Computed values

At the DFT-PBEsol level, HfAu5 (No. 65) shows a V/N of 17.6 Å³/atom.
At the LAK level, Mo_{Nb} in Ta4NbCN4 (No. 156) (1/4 substitution) (remark: doubtful: it includes the strain energy of another functional's geometry) shows a ΔE_sub of 0.43 eV.
At the DFT-HSE06 level, Ag2CdI4 (I-42m) shows a V/N of 40.0 Å³/atom.
At the GAM level, a slab model of the (110) surface of Ti2TaIr (ca. 9 Å thick) shows a density of states within about 0.2 eV of the Fermi energy of 0.969 states/eV per atom.
At the DFT-HSE06 level, Si substituting for Mg in zinc-blende MgSe (F-43m) (12.5% Si) shows a lattice constant a of 5.987 Å, an average distance from the dopant site to its 4 nearest neighbors of 2.648 Å and an atomic volume change ΔΩ/Ω_0 of 1.716 %.
At the TM level, S_{Se} (site 4 of 7) in Mo3VSe7Te (No. 156) (1/21 substitution) shows a density of states within about 0.4 eV of the Fermi energy of 0.208 states/eV per atom, a spin polarization around the Fermi energy of -21.07 %, a total magnetization of the cell of 2.726 μB and a largest local magnetic moment (spin contribution) of 0.904 μB.
At the DFT-HSE06 level, a neutral Sb vacancy in Ga4PAs2Sb (Pm) (32-atom cell) (remark: doubtful) shows a total magnetization of the cell of 0.500 μB and a largest local magnetic moment (spin contribution) of 0.110 μB.
At the r²SCAN+SOC level, P_{Se} in Y4CSeS2 (No. 10) (P doping level: 16.7%) shows a density of states within about 0.4 eV of the Fermi energy of 0.271 states/eV per atom.
At the DFT-HSE06 level, neutral V_{N} in Ga4NAs3 (No. 38) (32-atom host supercell, chemical potentials taken from the elemental phases) (remark: doubtful: it includes the strain energy of another functional's geometry) shows a defect formation energy of 1.10 eV.
At the DFT-r2SCAN level, neutral V_{Sc} (site 2 of 2) in Sc3GaAl2N6 (No. 164) (48-atom host supercell, chemical potentials taken from the elemental phases) shows a defect formation energy of 9.56 eV.
According to DFT (LDA), Al2GeS (I-42d) has a directionally averaged hole effective mass (harmonic mean) of 0.539 m₀.
At the r²SCAN+D3(BJ) level, neutral V_{Pb} in La2PbSnO6 (No. 146) (40-atom host supercell, chemical potentials taken from the elemental phases) (remark: doubtful: it includes the strain energy of another functional's geometry) shows a defect formation energy of 3.00 eV.
According to N12, Au_{Cu} (4-fold site) in MgCu5O8 (No. 119) (1/10 substitution) (remark: not the ground state) has a density of states within about 0.4 eV of the Fermi energy of 1.068 states/eV per atom, a total magnetization of the cell of 0.004 μB and a largest local magnetic moment (spin contribution) of 0.002 μB.
According to DFT-PBEsol, the PdTi2Ge2 (100) surface (No. 127) (film 6.4 angstroms in thickness) has a calculated band gap E_g of 0.00 eV.
At the DFT-r2SCAN level, the CrAl (100) surface (No. 129) (film 11.9 angstroms in thickness) shows a vacuum work function of 4.26 eV.
According to AM05, Sb substituting for Ge in PtNi3GeSi3 (R3) (1 in 4) (remark: doubtful: it includes the strain energy of another functional's geometry) has a ΔE_sub of 0.68 eV.
According to DFT-HSE06, hexagonal diamond elemental silicon (No. 194) has a calculated largest energy gap near the Fermi level of 1.112 eV and a calculated energy gap between occupied and unoccupied states of 1.112 eV. As measured, it has a band gap of 1.2 eV (4-layer polytype, optical transmission).
At the DFT-PBEsol level, Zr_{Ru} in L12 NbRu3 (1/24 substitution) (remark: doubtful) shows a ΔE_sub of 0.25 eV.
At the r²SCANh level, Ru_{Ge} in hexagonal GST147 (No. 164) (1/4 substitution) shows a calculated largest energy gap near the Fermi level of 0.503 eV and a calculated energy gap between occupied and unoccupied states of 0.503 eV. Measurements on GeSb4Te7 (amorphous) find an optical gap of 0.5 eV (film, optical transmission).
At the PET-OMat-S (machine-learned potential) level, Hf3Ni2SiGe3 (No. 8) shows an E_f of -0.60 eV/atom.
At the DFT-HSE06 level, Ag_{Zn} in zinc-blende ZnPo (1/16 substitution) shows a calculated largest energy gap near the Fermi level of 0.356 eV and a calculated energy gap between occupied and unoccupied states of 0.000 eV.
At the DFT-HSE06 level, the Sc2TiZn6 (10-10) surface (No. 191) (film 19.2 angstroms in thickness) shows a net magnetic moment μ of 0.22 μB per atom.
According to DFT-HSE06, neutral Si_{Ni} (10-fold site) in CeNi9Si2 (No. 141) (24-atom host supercell, chemical potentials taken from the elemental phases) (remark: doubtful: it includes the strain energy of another functional's geometry) has a defect formation energy of -1.01 eV.
According to BEEF-vdW, the hexagonal Ti3Sn (10-10) surface (film 10.1 angstroms in thickness) has a density of states within about 0.2 eV of the Fermi energy of 1.509 states/eV per atom.
At the DFT-r2SCAN level, neutral V_{Se} (next to 3 Hg and 1 Mg) in ordered Mg0.5Hg0.5Se (No. 31) (32-atom host supercell, chemical potentials taken from the elemental phases) shows a defect formation energy of 1.96 eV.
According to DFT-r2SCAN, ordered Mg0.2Cd0.2Hg0.6S (No. 160) has a V/N of 25.2 Å³/atom.
According to DFT-r2SCAN, RbFeS2 (No. 15) (remark: doubtful: it includes the strain energy of another functional's geometry) has an E_f of -0.87 eV/atom.
According to DFT-r2SCAN, MnFe5Co2 (No. 35) (remark: doubtful) has an E_f of 0.01 eV/atom.
According to DFT-PBEsol, the Ba2TbSbO6 (110) surface (No. 225) (film 6.0 angstroms in thickness) has a surface energy σ of 1.37 J/m^2.
At the DFT (LDA) level, the ScHfP2 (110) surface (No. 141) (film 5.5 angstroms in thickness) (remark: doubtful: it includes the strain energy of another functional's geometry) shows a surface energy σ of 2.04 J/m^2.
According to DFT-r2SCAN, YLuSb2O8 (No. 5) has a Debye temperature derived from elastic moduli of 491.6 K.
According to DFT-r2SCAN, ordered Ba0.5Sr0.25Ca0.25 (No. 216) has a lattice constant a of 9.644 Å.